## LaRhGe3 (I4mm), (100) surface, 4.4 Å film
r²SCAN+rVV10 results
remark: doubtful: it includes the strain energy of another functional's geometry
specific surface energy: 1.3 J/m²

## Mo3MnAl2 (#99)
MACE-MPA-0 (machine-learned potential) results
arithmetic mean of the Voigt and Reuss shear moduli: 72.89 GPa
E_VRH: 192.7 GPa
stiffness matrix element C11: 280.9 GPa
stiffness matrix element C12: 145.2 GPa
stiffness matrix element C13: 136.5 GPa
stiffness matrix element C33: 231.6 GPa

## ordered Hf0.5Ti0.5Si2 (#12), (001) surface plane, 21.7 Å thick film
r2SCAN results
remark: doubtful: it includes the strain energy of another functional's geometry
specific surface energy: 1.6 J/m²

## Al3InN4 (Cm)
MACE-MPA-0 (machine-learned potential) results
average volume per atom: 12 A^3/atom

## ThSiO4 (I41/amd)
MACE-MPA-0 (machine-learned potential) results
average volume per atom: 14 A^3/atom
experiment: volume 13.43 Å³/atom (diffraction)

## Ba2PbAs2 (Cmc21)
PBEsol results
average volume per atom: 33 A^3/atom

## ScZnAlO4 (#160), neutral vacancy on the O sublattice (VO) (next to 1 Al and 3 Sc), biaxially strained by -3% in the (0001) plane (ordered-cell indices), supercell of 28 atoms, chemical potentials of the pure elements
SevenNet-0 (machine-learned potential) results
formation energy: 6.9 eV

## rock-salt magnesium oxide, (110) surface plane, 8.9 Å thick film
PET-OMat-S (machine-learned potential) results
specific surface energy: 2.2 J/m²
experiment: MgO (Fm-3m): mean surface energy 1 J/m² (298 K, in vacuum)